Simulation summary

Measurements on GeO2 (P42/mnm) find a volume of 9.22 Å³/atom (diffraction).
Task: estimate the r²SCAN result for α-cristobalite GeO₂.
Answer: atomic volume 14.7 A^3/atom

Q: What does r²SCAN give for TiCo₃Ni₅ [No. 44] (remark: doubtful)?
A: The ΔE_f is -0.12 eV per atom.

Task: estimate the r²SCAN+SOC result for Hf₂Cu₂AlSiAs₂ [No. 115].
Answer: average DOS within approximately ±0.2 eV of the Fermi level 0.225 states/eV per atom

Task: estimate the SOGGA result for CrPt [No. 123].
Answer: magnetic moment 0.00 Bohr magnetons per atom

Q: What does r²SCAN give for SrGa₂P₂ [No. 194]?
A: The crystallographic density D_x is 4.293 g/cc, the nearest-neighbor distance averaged over all atoms is 2.568 Å, the length of lattice vector a is 3.908 Å, the unit-cell parameter c is 16.90 Å and the avg. NN distance at the Ga site (4 neighbors) is 2.448 Å.

Task: estimate the PBEsol result for Sn3SeTe2 [P-3m1] (on the lattice of Pb3SeTe2).
Answer: lowest optical phonon frequency at Γ (imaginary shown as negative) -49.47 cm-1

Q: What does r²SCAN give for Ti3Sn [Pm-3m]?
A: The elastic constant C44 is 97.20 GPa and the Poisson's ratio (Hill) is 0.319.

Q: What does B3PW91 give for CuCd2ScTe4 [C2]?
A: The calculated band gap is 2.61 eV.

Task: estimate the HSEsol result for BaSr2CaMg4Co4Ge8 [I4/mmm].
Answer: average DOS within approximately ±0.4 eV of the Fermi level 0.406 states/eV per atom

Task: estimate the r²SCAN+rVV10 result for VMnIrRh [No. 47] (remark: doubtful).
Answer: magnetic moment 0.53 Bohr magnetons per atom

Task: estimate the HISS+SOC result for GaBNAs [No. 35].
Answer: calculated direct band gap 1.605 eV

Task: estimate the HLE16 result for Pb3Sc4O9 [R3].
Answer: calculated direct band gap 3.173 eV

Experiment gives unstrained CHN5O3 (Cc) a volume of 11.22 Å³/atom (173 K, diffraction).
Q: What does PET-MAD-S 1.6+D3(BJ) (machine-learned potential) give for CHN₅O₃ [No. 9] (-2.4% [001] uniaxial strain)?
A: The atomic volume is 11.0 A^3/atom.

Task: estimate the HSE06+D3 result for ordered Ga₀.₈₇₅Al₀.₁₂₅Te₀.₁₂₅Se₀.₈₇₅ [No. 156].
Answer: length of lattice vector a 3.798 Å, unit-cell parameter c 33.09 Å, crystallographic density D_x 4.801 g/cc, nearest-neighbor distance averaged over all atoms 2.467 Å, min. Al–1NN distance 2.455 Å and d_max from Al to its first coordination shell 2.496 Å

Q: What does LDA give for InMoIr₂ [No. 123] (lattice fixed to that of MgMoIr₂)?
A: The average DOS within approximately ±0.2 eV of the Fermi level is 0.454 states/eV per atom and the average v_F is 6.357 10⁵ m/s.

Q: What does rVV10 give for C₇H₁₃Cl₂N [No. 19] (P = 1 GPa)?
A: The lowest optical phonon frequency at Γ (imaginary shown as negative) is 33.04 cm-1.

Task: estimate the SCAN+rVV10 result for SnBi₄S₇ [No. 164].
Answer: atomic volume 25.8 A^3/atom

Task: estimate the PBEsol result for Sc8Ge4TeSe3 [R-3m].
Answer: lowest optical phonon frequency at Γ (imaginary shown as negative) 87.17 cm-1

Q: What does r²SCAN give for Sc2V3Rh [R-3m]?
A: The average DOS within approximately ±0.2 eV of the Fermi level is 1.483 states/eV per atom, the Hill shear modulus is 22.12 GPa, the E_VRH is 63.05 GPa, the elastic constant C11 is 159.9 GPa, the elastic constant C12 is 130.3 GPa and the elastic constant C13 is 125.0 GPa.

Q: What does MACE-MPA-0+D3(BJ) (machine-learned potential) give for Li2MgCdAs2 [P-4m2]?
A: The elastic constant C44 is 33.50 GPa, the Poisson's ratio (Hill) is 0.277, the polycrystalline P-wave velocity is 4.859 km s⁻¹, the S-wave velocity of the polycrystalline material is 2.700 km s⁻¹ and the θ_D from the mean sound velocity is 331.7 K.

Q: What does HSE06 give for LaTaN₂O [No. 69] (under biaxial strain of +0.75% in the (001) plane)?
A: The atomic volume is 13.1 A^3/atom.

Task: estimate the r²SCAN result for Nb2MoReSe8 [P3m1].
Answer: average DOS within approximately ±0.4 eV of the Fermi level 0.508 states/eV per atom

Q: What does r²SCAN give for Cs₂ScBr₅ [No. 123]?
A: The atomic volume is 40.9 A^3/atom.

Task: estimate the vdW-DF-C09 result for Y₂FePt₃Si₄ [No. 115] (remark: doubtful: it includes the strain energy of another functional's geometry).
Answer: ΔE_f -1.01 eV per atom